DFT results

crystal, space group, functional, isotropic shear modulus [GPa], isotropic Young's modulus [GPa], Poisson coefficient ν in the isotropic approximation, c11 [GPa], c12 [GPa], c13 [GPa], experiment
NaCl-type LiI, -, MS2, 14.7, 36.1, 0.224, 37.8, 13.7, 13.7, "shear modulus = 10.89 GPa (NaCl structure, polycrystal, 298 K, Voigt-Reuss-Hill average of single-crystal constants, from single-crystal elastic constants), Young's modulus = 27.45 GPa (NaCl structure, polycrystal, 298 K, Voigt-Reuss-Hill average of single-crystal constants, from single-crystal elastic constants), Poisson's ratio = 0.262 (NaCl structure, polycrystal, 298 K, Voigt-Reuss-Hill average of single-crystal constants, from single-crystal elastic constants), C11 = 28.5 GPa (single crystal, 298 K), C12 = 14.21 GPa (NaCl structure, single crystal, 298 K, adiabatic, ultrasonic)"
Co₃Al₂Si₃O₁₂, #230, PBE0, 90.5, 233, 0.287, 308, 119, 119, -
B1 RbF, -, HSE06+D3, 15.2, 39.4, 0.296, 70.6, 12.9, 12.9, "shear modulus = 12.7 GPa (single crystal, Voigt-Reuss-Hill average of single-crystal constants), Young's modulus = 33.35 GPa (NaCl structure, polycrystal, 298 K, Voigt-Reuss-Hill average of single-crystal constants, from single-crystal elastic constants), Poisson's ratio = 0.299 (NaCl structure, polycrystal, 298 K, Voigt-Reuss-Hill average of single-crystal constants, from single-crystal elastic constants), C11 = 57 GPa (rock salt, single crystal), C12 = 13.5 GPa"
hexagonal HoMnO₃, #185, revPBE, 69.1, 179, 0.293, 200, 91.5, 113, -
rock-salt BaO, Fm-3m, BLYP, 34.2, 87.2, 0.274, 104, 44.2, 44.2, "shear modulus = 36.79 GPa (rock salt, 296 K, adiabatic, Hill average of single-crystal constants, ultrasonic pulse), Poisson's ratio = 0.287 (rock salt, 296 K, adiabatic, Hill average of single-crystal constants, ultrasonic pulse), C11 = 122 GPa (cubic, single crystal, 298 K), C12 = 50 GPa"
delafossite CoPdO₂, #166, r²SCAN, 96.3, 253, 0.314, 349, 130, 138, -
rutile MnF₂, -, BLYP, 27.6, 74.4, 0.347, 94.9, 71.2, 64.5, "shear modulus = 30.8 GPa (rutile, 298 K, Hill average from single-crystal elastic constants, ultrasonic pulse), Poisson's ratio = 0.346 (rutile, 298 K, Hill average from single-crystal elastic constants, ultrasonic pulse), C11 = 100.2 GPa (rutile, single crystal, resonance frequency), C12 = 79.7 GPa (295 K, average of earlier room-temperature measurements), C13 = 72.6 GPa (single crystal, 200 K, ultrasonic velocity)"
Ta, #229, PBEsol, 68.9, 186, 0.351, 286, 170, 170, "shear modulus = 68.9 GPa (fiber), Young's modulus = 190 GPa, Poisson's ratio = 0.351 (bcc), C11 = 267 GPa (bcc), C12 = 160.8 GPa (single crystal, 300 K)"